Computed values

We ran GGA-PBE on PdNiSi2 in P2_1/m, No. 11 and found that its lattice constant a is 5.419 Å, its lattice constant b is 3.414 Å, its lattice constant c is 5.920 Å, its density is 6.711 g/cm³, its mean distance to the nearest neighbour is 2.350 Å and its β of the conventional cell is 90.44 °.

We ran r²SCAN on ordered Mg0.5Zn0.5O in P4/mmm, No. 123 ((001) in-plane biaxial strain of +3%) and found that its volume is 9.9 Å³ per atom.

We ran GGA-PBEsol on Cu6GaSn in Pmm2, No. 25 ((001) in-plane biaxial strain of -1.6%) and found that its energy relative to the unstrained cell is 4.341 meV/atom and its mean in-plane stress, positive in tension is -3.172 GPa.

Measurements on Ga0.5Al0.5N (alloy, P63mc) find an electronic permittivity of 4.4 (film, in the basal plane, infrared ellipsometry). We ran GGA-PBE on ordered Ga0.5Al0.5N in P3m1, No. 156 and found that its lowest optical phonon at the zone centre (negative if imaginary) is 182.7 cm⁻¹, its mean electronic relative permittivity is 5.159, its long-wavelength refractive index (mean over directions) is 2.271 and its birefringence (extraordinary less ordinary index) is 0.037.

When La2VAlO6 in P4/mmm, No. 123 is calculated with PET-OMat-S (machine-learned potential), the elastic constant C44 is 83.77 GPa.

When NbWMoSi6 in Fmm2 (-2.4% biaxial strain in the (001) plane) is calculated with GGA-PBE, the volume is 13.4 Å³ per atom.

When SnSi2C3 in Cm, No. 8 ((001) in-plane biaxial strain of +0.75%) is calculated with GGA-PBE, the lattice constant a is 17.11 Å, the lattice constant b is 3.285 Å, the lattice constant c is 5.670 Å, the density is 4.667 g/cm³, the mean distance to the nearest neighbour is 1.941 Å and the shortest distance from Sn to its first shell of neighbours is 2.101 Å.

When Pt2CuZn in Fm-3m, No. 225 is calculated with WC (remark: doubtful), the density of states within about 0.2 eV of the Fermi level is 0.172 states/eV per atom.

Experimentally, Sb2Te3 (rhombohedral, R-3m) has a formation enthalpy of -0.117 eV/atom (298 K). We ran PBE+D3(BJ) on antimony(III) telluride (Sb2Te3) in Pnma, No. 62 and found that its formation energy is -0.08 eV per atom.

When ordered Hg0.5Zn0.5 in P-6m2, No. 187 is calculated with GGA-PBE, the lowest optical phonon at the zone centre (negative if imaginary) is 95.15 cm⁻¹.

When Pd3Ni4Ge4Si in I4mm (+2% biaxial strain in the (001) plane) is calculated with WC, the theoretical band gap is 0.00 eV.

We ran SevenNet-0+D3(BJ) (machine-learned potential) on InAlO3 in R3m and found that its formation energy is -1.99 eV per atom.

When CaZn5O6 in P31m, No. 157 is calculated with MACE-MPA-0 (machine-learned potential), the bulk modulus is 115 GPa.

When In3As2Sb in Cm, No. 8 (Cm-ordered, unlike-pair fraction 44%) is calculated with PET-OMAD-S (machine-learned potential), the energy relative to the Cm order with 50% unlike pairs is 4.244 meV/atom.

When TiSiC2 in P3m1, No. 156 ((0001) in-plane biaxial strain of +1%) is calculated with LDA, the hole mass (harmonic mean over directions) is 1.435 m_e, the energy relative to the unstrained cell is 2.744 meV/atom and the mean in-plane stress, positive in tension is 3.754 GPa.

We ran GGA-PBE on YHO2 in Pnma and found that its volume is 12.2 Å³ per atom.